DFT results

When ZrNiAs in Pnma is calculated with r2SCAN, the average volume per atom is 15 Å³ per atom.
When YSbP4 in P21/m, no. 11 is calculated with r2SCAN, the average volume per atom is 23 Å³ per atom.
When Li4O(O2) in P-6m2, no. 187 is calculated with r2SCAN, the average volume per atom is 8 Å³ per atom.
When LaBi3O4S2 in C2/m is calculated with r2SCAN, the average volume per atom is 18 Å³ per atom.
When NaAcGeS4 in P21, no. 4 is calculated with r2SCAN, the average volume per atom is 28 Å³ per atom.
We ran r2SCAN+rVV10 on LaLuTe4 in P4mm and found that its average volume per atom is 30 Å³ per atom.
We ran r2SCAN+D4 on ZnB28N28 in P321, no. 150 and found that its average volume per atom is 11 Å³ per atom.
When ZrSeCl3 in P2/c, no. 13 is calculated with r2SCAN+D4, the average volume per atom is 28 Å³ per atom.
When Mn2F5 in P-1, no. 2 is calculated with r2SCAN+U, the average volume per atom is 13 Å³ per atom.
We ran r2SCAN on CuSnSbSe3 in Pmn21 and found that its average volume per atom is 27 Å³ per atom.
When PbC4O4 in C2/m is calculated with r2SCAN, the average volume per atom is 15 Å³ per atom.
When YbHCl in P4/nmm, no. 129 is calculated with r2SCAN, the average volume per atom is 16 Å³ per atom.
We ran r2SCAN on Li2CeN2 in P-3m1, no. 164 and found that its average volume per atom is 12 Å³ per atom.
We ran r2SCAN on CaPdSn in Pnma, no. 62 and found that its average volume per atom is 23 Å³ per atom.
We ran r2SCAN+rVV10 on Sn4Sb4Te3 in R-3m, no. 166 (spin polarization neglected) and found that its average volume per atom is 30 Å³ per atom.
When Pt2Te3 in R-3m, no. 166 is calculated with r2SCAN+rVV10, the average volume per atom is 24 Å³ per atom. Experimentally, Pt2Te3 (R-3m) has a volume of 23.54 Å³/atom (diffraction).
We ran r2SCAN on Cu9P4 in Pm-3m, no. 221 and found that its average volume per atom is 13 Å³ per atom.
When PdSBrCl in P-1, no. 2 is calculated with r2SCAN+rVV10, the average volume per atom is 23 Å³ per atom.
We ran r2SCAN+rVV10 on Pb2TiO4 in Imm2, no. 44 and found that its average volume per atom is 15 Å³ per atom.
We ran r2SCAN on NaCa4(BO3)3 in Pm, no. 6 and found that its average volume per atom is 11 Å³ per atom. Experiment gives NaCa4(BO3)3 (Ama2) a volume of 11.50 Å³/atom (295 K, diffraction).
We ran r2SCAN on LiScP2O7 (lithium scandium pyrophosphate) in P21, no. 4 and found that its average volume per atom is 13 Å³ per atom. In the lab, LiScP2O7 (P21) shows a volume of 12.46 Å³/atom (diffraction).
When K4Hg3Sn3F18 in P-3, no. 147 is calculated with r2SCAN+rVV10, the average volume per atom is 17 Å³ per atom.
We ran r2SCAN on coesite (silica) in C2/c, no. 15 and found that its average volume per atom is 11 Å³ per atom. Experiment gives SiO2 (C2/c) a volume of 11.38 Å³/atom (diffraction).
When LaPd2Al2 in P4/nmm, no. 129 is calculated with r2SCAN, the average volume per atom is 20 Å³ per atom.
We ran LDA on RbNaTa2O6 in R3m, no. 160 and found that its average volume per atom is 12 Å³ per atom.
We ran r2SCAN+rVV10 on LiLuPdSn in F-43m and found that its average volume per atom is 18 Å³ per atom.
We ran r2SCAN on LiCuSbO4 in P2/m, no. 10 and found that its average volume per atom is 12 Å³ per atom.
When κ-gallium oxide is calculated with r2SCAN, the average volume per atom is 10 Å³ per atom. Experimentally, Ga2O3 (C2/m) has a volume of 10.44 Å³/atom (273 K, diffraction).
We ran PBE on ThBC in Cmcm, no. 63 and found that its average volume per atom is 15 Å³ per atom.
When Nb2S2IBr in Imm2 is calculated with r2SCAN+rVV10, the average volume per atom is 24 Å³ per atom.
When SmPaC2 in R-3m is calculated with r2SCAN, the average volume per atom is 17 Å³ per atom.
When KSrCu in P-3m1 is calculated with PBEsol, the average volume per atom is 41 Å³ per atom.